Calculated properties

MoNi3 in #59; optPBE-vdW; V/N: 12 Å³/atom; vs experiment: volume 11.90 Å³/atom (diffraction)
CuO3V in #63; DFT-LDA; V/N: 13 Å³/atom